Computed values

DFT (r2SCAN) gives a random alloy of Lu1.3Bi0.7Sn2O7 in Fd-3m a volume of 13 Å³/atom.

r²SCAN+U gives Magnéli phase V7O13 a volume of 10 Å³/atom. Experimentally, it has a volume of 9.93 Å³/atom (diffraction).

DFT (r2SCAN) predicts that a random alloy of Ca0.875Sr0.125SnO3 in Pnma has a volume of 12 Å³/atom.

r²SCAN+U gives As2 Ba1 Co2 O8 in R-3, no. 148 a volume of 13 Å³/atom. As measured, it has a volume of 13.08 Å³/atom (293 K, diffraction).

r²SCAN+U predicts that Fe2TeO6 in P42/mnm has a volume of 11 Å³/atom. Measurements on it find a volume of 10.69 Å³/atom (diffraction).

DFT (r2SCAN) predicts that K2NiF4-type Ba2RuO4 has a volume of 15 Å³/atom.

DFT (r2SCAN) gives Ca4 N4 Ti1 in P-1, no. 2 a volume of 16 Å³/atom. Measurements on it find a volume of 15.77 Å³/atom (diffraction).

r²SCAN+rVV10 predicts that tetradymite-type Bi2TeSe2 has a volume of 31 Å³/atom. Experimentally, it has a volume of 29.43 Å³/atom (diffraction).

r²SCAN+rVV10 predicts that Ni1 Sr4 in Cmce, no. 64 has a volume of 44 Å³/atom.

DFT (r2SCAN) gives a statistically disordered mixed crystal of Ni0.762Co0.238Si2 in Fm-3m, no. 225 a volume of 13 Å³/atom.

DFT (r2SCAN) gives a statistically disordered mixed crystal of CuIn0.875Ga0.125Se2 in I-42d, no. 122 a volume of 24 Å³/atom.

DFT (r2SCAN) predicts that a random alloy of Ta0.5V1.5GaC in P63/mmc has a volume of 12 Å³/atom.